1. LiCaMg3N3 in No. 160: r2SCAN+rVV10 shear modulus μ 84 GPa, modulus of elasticity in tension 201 GPa
2. PdIn in No. 221: DFT-r2SCAN shear modulus μ 35.1 GPa, modulus of elasticity in tension 96.8 GPa
3. Mg4Sc5In3S16 in No. 166: DFT-HSE06 computed VBM–CBM gap 2.86 eV
4. (001) Ti2AlGeSi2 surface in No. 38: DFT-r2SCAN surface energy 1.61 J m-2
5. Ba2CeN2 in No. 129: r2SCAN+rVV10 ρ_calc 5.36 g/cm³, energy relative to competing phases 133 meV/atom, cohesive energy (E_coh) 4.63 eV per atom
6. (31-1) monoclinic barium bismuthate surface in No. 12: DFT-r2SCAN (remark: with the H2O and NH3 split) ΔΔE_ads(H2O − NH3) at a metal/metalloid ion site -0.45 eV
7. ZrZn3 in No. 225: DFT-r2SCAN volume 15.9 A^3/atom
8. MoSi14PN32 in No. 1: DFT-r2SCAN volume 7.5 A^3/atom
9. lithium hafnate in No. 15, neutral O vacancy: DFT-r2SCAN vacancy-induced change in total magnetic moment 0.00 μB
10. tungsten(VI) oxide in No. 62: DFT-HSE06 total magnetic moment per atom 0.00 μ_B/atom
11. (111) MgZnF4 surface in No. 63: DFT-r2SCAN surface energy 0.44 J m-2
12. pyrochlore yttrium iridate, double counting: following, kelvin: 1000, wavelength: 633: r2SCAN+DMFT at 1000 K with no U on the anions energy gap of the paramagnetic phase in the DMFT optical-response calculation 0.0 eV, DMFT reflectance at 633 nm 10 % [experiment: Y2Ir2O7 (Fd-3m): band gap = 0.4 eV (optical conductivity at low temperature)]